DFT results

Crystal  Symmetry  System  Theory  Mean atomic volume [Å3/atom]  measured
rock-salt TaC  -  -  PBE  11  volume = 11.04 Å³/atom (diffraction)
Ag3Cu3Sn2  Pmm2  ε_biax = -0.5% in the (100) plane  PET-MAD-S 1.6 (machine-learned potential)  16  -
Hg3Cd3SeTe5  P3m1  -  PBEsol  33  -
YScO3  R32  -  PBE  13  -
Ca2ZrTiO6  I4/m  -  PBEsol  12  -
Ga2In3N4As  Imm2  -  LDA  15  -
Cd2HgTe3  I-4m2  ε_biax = -1.6% in the (001) plane  Stillinger-Weber (force field)  33  -
NiIn2  P-3m1  -  MACE-MPA-0 (machine-learned potential)  20  -
Al2PSb  P3m1  -  PET-OMAD-S (machine-learned potential)  24  -
CdZnSeTe  R3m  -1.2% biaxial strain in the (10-10) plane  PET-OMat-S (machine-learned potential)  29  -
HfVO4  P-421m  -  MACE-MPA-0 (machine-learned potential)  12  -
Al3P2As  P3m1  -  PBE  22  -
CuGe3Te4  Cmmm  +0.8% uniaxial strain parallel to [001]  PBE  25  -
CoAg  P-6m2  -  PET-OMat-S (machine-learned potential)  15  -
Ga8Se5S3  Cm  -  r2SCAN+D3(BJ)  23  -
Ga3AlO6  Cm  +3.6% uniaxial strain along [100]  PBEsol  10  -
ZrGe3O8  Cm  -  SevenNet-l3i5 (machine-learned potential)  12  -
GeSiO4  Cmmm  -  LDA  8  -
W3Mo5N8  Cm  ε_biax = -1% in the (001) plane  r2SCAN  10  -
TiGe3O8  Immm  -  PBEsol  10  -
Ga2InP3  P3m1  -2.25% biaxial strain in the (0001) plane  GFN1-xTB (tight binding)  23  -
Ba2YCu3O8  P4/mmm  ε_biax = +2% in the (001) plane  PET-OMat-S (machine-learned potential)  13  -
Si3C5  P-43m  -  GFN1-xTB (tight binding)  10  -
FeTi2S3Se  Cm  -  PBE  16  -